Simulation summary

* Ga9Pt2Y3 [#71]: r²SCAN+rVV10 volume per atom 18.1 Å³/atom
* In12Sb3AsO28 [#12]: HSE06 formation energy from the elements -1.51 eV/atom
* BaCu2SnS4 [I222], (001) surface: r2SCAN specific surface energy 0.30 J m-2
* IrNbSi (111) surface [#62]: r2SCAN specific surface energy 2.62 J m-2
* Sn7Rh2Sr3 (110) surface [#65]: r2SCAN specific surface energy 0.67 J m-2
* InPbTe2 [#166]: r²SCAN+rVV10 volume per atom 31.8 Å³/atom
* AlCuLi2 [#216]: r2SCAN ρ 3.19 g/cm3, energy relative to competing phases 8 meV/atom, E_coh per atom 2.83 eV/atom, N(EF) 0.31 per eV per atom
* Ru3Ta2Ce [#123]: r2SCAN formation energy from the elements -0.45 eV/atom
* HfTa4Mo5 [P4/mmm], (105) surface: r2SCAN specific surface energy 2.70 J m-2
* LiScC2N4 [#60]: HSE06 calculated energy gap 4.14 eV
* 2H-barium nickel trioxide: r²SCAN+U+rVV10 shear elastic modulus 33 GPa, modulus of elasticity 91 GPa
* ZnBa2TeO6 [#225]: r2SCAN formation energy from the elements -2.22 eV/atom
* perovskite zinc metagermanate [#62]: HSE06 volume per atom 9.2 Å³/atom
* CaAu5 [F-43m], (311) surface: r2SCAN specific surface energy 0.90 J m-2
* CdZnSe2 [I-42d]: HSE06 calculated direct gap Eg^dir 1.90 eV, calculated SOC-corrected band gap 1.77 eV; vs experiment: CdZnSe2 (alloy, F-43m): band gap = 2.1 eV (experimental value quoted from Adachi's 2009 compilation)
* ZnMg2O3 [#164]: r2SCAN ρ 4.77 g/cm3, energy relative to competing phases 33 meV/atom, E_coh per atom 4.73 eV/atom
* Co9Hf2Tb (01-15) surface [#166]: r2SCAN specific surface energy 2.28 J m-2
* C6H18B10O2 [P-1], (101) surface: r²SCAN+rVV10 specific surface energy 0.11 J m-2
* lutetium tungstate (Lu2W3O12) [#60]: r²SCAN+U ΔSCF, scaled to measurement predicted lowest Ce³⁺ 4f → 5d excitation energy 3.50 eV
* BGO (BGO): r2SCAN formation energy from the elements -1.60 eV/atom
* Ca2VN3 [C2/c]: HSE06 calculated direct gap Eg^dir 2.82 eV
* PtScSi (201) surface [#62]: r2SCAN work function Φ 3.83 eV
* MoSn8Pb27Te36 [#25]: HSE06 calculated energy gap 0.00 eV
* L12 Ni3Pt [Pm-3m]: r2SCAN volume per atom 11.9 Å³/atom